Simulation summary

LDA run on CaCN2 [R-3m], lattice fixed to that of CdCN2 finished: calculated energy band gap = 3.51 eV
PBEsol run on rutile SnO2 [P42/mnm] finished: atomic volume = 12.2 Å³/atom [experiment: volume 11.92 Å³/atom (diffraction)]
LDA+SOC run on NbRuSi [F-43m], lattice fixed to that of VRuSi finished: density of electronic states g(E) within roughly 0.2 eV on either side of the Fermi level = 1.041 states/eV per atom, average Fermi velocity = 3.619 10⁵ m/s
PBEsol run on Ru2Al3 [I4/mmm] finished: atomic volume = 13.5 Å³/atom
r2SCAN run on RuAgCu2 [P4/mmm] finished: ρλ along the c-axis = 6.457 10⁻¹⁶ Ω m²
GW (G0W0@PBE) run on Li2O [Fm-3m] finished: calculated smallest valence-to-conduction band gap at the same k-point = 7.848 eV
r2SCAN run on HfWVC2 [R3m] finished: atomic volume = 12.0 Å³/atom
MS2 run on rock-salt SrTe finished: electron effective mass m* = 0.36 m₀
PBEsol run on V2C [P-3m1] finished: density of electronic states g(E) within roughly 0.2 eV on either side of the Fermi level = 0.518 states/eV per atom
PBE run on TiCuAl [I4mm] finished: heat of formation = -0.29 eV per atom
PBE run on SnPb3Te4 [Pm-3m] finished: transverse sound velocity vt of the polycrystalline aggregate = 1.824 km s⁻¹, θD from elastic constants = 184.7 K
PBEsol run on HfSiC2 [R3m] (remark: without LO-TO splitting) finished: top zone-centre optical mode = 782 cm^-1
WC run on AlB2-type YB2 [P6/mmm] finished: atomic volume = 11.9 Å³/atom [experiment: volume 11.98 Å³/atom (diffraction)]
r2SCAN run on CuScO2 [R-3m], on the lattice of NaScO2 finished: calculated energy band gap = 0.92 eV [experiment: unstrained CuScO2 (3-layer polytype, R-3m): optical gap 3.88 eV (powder, UV-vis absorption spectra)]
revPBE run on TiNbMoAl [F-43m], lattice fixed to that of TiNbMoRu finished: average Fermi velocity = 2.471 10⁵ m/s
PBEsol run on TaRhCoAl [P4mm] (remark: without LO-TO splitting) finished: top zone-centre optical mode = 342 cm^-1